First-principles data

formula; space group; case; functional; remark; result; measured
LaScPtFeZn₄; #38; -; r²SCAN; -; "calculated density 7.923 g cm⁻³; avg. NN distance rNN 2.608 angstrom; lattice parameter a 7.326 angstrom; lattice parameter b 4.098 angstrom; lattice parameter c 9.722 angstrom; average nearest-neighbor distance at the 9-coordinate Fe site 2.643 angstrom"; -
ordered Li₀.₅Na₀.₅BiTe₂; #65; -; SevenNet-l3i5 (machine-learned potential); -; E − E(P2/m ordering) 85.84 meV/atom; -
CdAl₂B₆; #191; -; SG4; -; enthalpy of formation 0.17 eV per atom; -
ordered Rb₀.₅Li₀.₅HBrCl; #5; -1.2% uniaxial strain along [010]; r²SCAN; -; me* 0.44 m₀; -
Ba₂GeSe₄; #11; +1% biaxial strain in the (100) plane; PET-OMAD-S (machine-learned potential); -; average volume per atom 30.3 Å3/atom; unstrained Ba2GeSe4 (P21/m): volume = 30.72 Å³/atom (diffraction)
A15 Nb3Al; Pm-3n; -; HSE06; -; enthalpy of formation -0.24 eV per atom; formation enthalpy = -77 kJ/mol, or -0.2 eV/atom (powder, 298 K, Knudsen effusion vapour pressure)
AlB2-type ZrB2; P6/mmm; -; LDA; -; average volume per atom 9.8 Å3/atom; volume = 10.18 Å³/atom (diffraction)
SrMg2NiF8; P2/m; spins 120° spiral; rVV10+U; -; "highest spin magnetic moment among all atomic sites 1.769 μ_B; energy relative to the FM-initialized state -0.437 meV per Ni atom"; -
Ba2SrFeO6; I4/m; -; r²SCAN+SOC; -; "electronic density of states near the Fermi level (within about 0.2 eV) 0.469 states/eV per atom; highest spin magnetic moment among all atomic sites 2.478 μ_B; largest absolute orbital contribution to an atom's magnetic moment 0.004 μ_B"; -
Ca₂Pd₄AgSb₃; #115; -; HSE06; -; calculated electronic band gap 0.00 eV; -
γ-ZrH; P42/mmc; -0.8% biaxial strain in the (001) plane; rSCAN; -; average volume per atom 13.0 Å3/atom; unstrained ZrH (P42/mmc): volume = 13.01 Å³/atom (diffraction)
Mn₄OsGe; #65; -; HSE06; -; "electronic density of states near the Fermi level (within about 0.2 eV) 0.415 states/eV per atom; electron spin polarization in an energy window around EF -27.89 %; highest spin magnetic moment among all atomic sites 4.283 μ_B"; -
Ta2MoO6; P-31m; -; HSE06; -; "electronic density of states near the Fermi level (within about 0.2 eV) 0.205 states/eV per atom; electron spin polarization in an energy window around EF 87.70 %; highest spin magnetic moment among all atomic sites 2.204 μ_B"; -
CrPtPd₆; #123; -; r²SCAN; -; net magnetization 0.28 μB per atom; -
delta-tungsten mononitride; #187; +1.5% uniaxial strain along [0001]; r²SCAN; -; "electronic density of states near the Fermi level (within about 0.2 eV) 0.506 states/eV per atom; mean Fermi velocity ⟨vF⟩ 7.280 10⁵ m/s; elastic strain energy 2.777 meV/atom; uniaxial stress σ (positive in tension) 6.740 GPa"; -
Ti2CoRuGe2; Pmc21; -; r²SCAN; -; "electronic density of states near the Fermi level (within about 0.4 eV) 0.647 states/eV per atom; VRH shear modulus G 71.52 GPa; VRH-averaged elastic modulus E 188.8 GPa; Poisson's ratio (Voigt–Reuss–Hill average) 0.320; polycrystalline longitudinal sound velocity 5.920 km/s; polycrystalline shear wave velocity 3.046 km/s"; -
Hf₃Br₂Cl₄; #156; -; LDA; -; me* 0.57 m₀; -
PtCu; #221; -; rSCAN; -; "electronic density of states near the Fermi level (within about 0.2 eV) 1.218 states/eV per atom; mean Fermi velocity ⟨vF⟩ 3.012 10⁵ m/s"; -
Mg₃Cd₂HgTe₆; #8; +3% uniaxial strain along [100]; r²SCAN; -; average volume per atom 34.9 Å3/atom; -
CH4N2Se; P4/nmm; -; LDA; doubtful: it relaxed to a cell whose proportions differ from the given one's by over 8%; "VRH shear modulus G 11.51 GPa; VRH-averaged elastic modulus E 30.45 GPa; elastic stiffness coefficient c11 38.63 GPa; elastic stiffness coefficient c12 15.84 GPa; elastic stiffness coefficient c13 26.05 GPa"; -
1T-niobium disulphide; -; +2.4% uniaxial strain along [1-100], other dimensions held; r²SCAN+D3(BJ); -; "electronic density of states near the Fermi level (within about 0.2 eV) 0.633 states/eV per atom; mean Fermi velocity ⟨vF⟩ 4.385 10⁵ m/s; elastic strain energy 5.073 meV/atom; uniaxial stress σ (positive in tension) 3.678 GPa"; -
ZrSiC₂; #25; -; rev-vdW-DF2; -; enthalpy of formation 0.37 eV per atom; -
ordered Ba₀.₅Sr₁.₅Cd₂Bi₂S; #38; at 3 GPa; optPBE-vdW; -; average volume per atom 30.8 Å3/atom; -
ordered ScLiTe₁.₇₅Se₀.₂₅; #160; -; PBEsol; -; enthalpy of formation -1.19 eV per atom; -
In₂NbVO₈; #3; -; CHGNet 0.3.0 (machine-learned potential); -; lowest zone-center optical phonon frequency (negative if imaginary) 93.23 cm^-1; -
indium monosulfide; #92; -; PBEsol; -; optical transition energy (median) 4.173 eV; -
PbSiCl₆; #225; -; HSE06; -; "calculated density 2.831 g cm⁻³; avg. NN distance rNN 2.296 angstrom; lattice parameter a 10.17 angstrom; average nearest-neighbor distance at the 6-coordinate Pb site 2.870 angstrom"; -
CaBi₂ZrO₆; #146; -; GW (G0W0@HSE06); -; calculated electronic band gap 4.54 eV; -
ordered Sn₀.₅Ge₀.₅TlP₂; #42; -; rMS-RPBEl; -; average volume per atom 25.6 Å3/atom; -
PbAg₂GeO₄; #23; -; TPSS; -; calculated Eg^dir 1.211 eV; -
Pd₇Au₂; #162; -; HSE12s; -; calculated electronic band gap 0.00 eV; -
Au₂CuSn; #225; -; PBEsol; -; "electronic density of states near the Fermi level (within about 0.2 eV) 0.267 states/eV per atom; mean Fermi velocity ⟨vF⟩ 9.239 10⁵ m/s"; -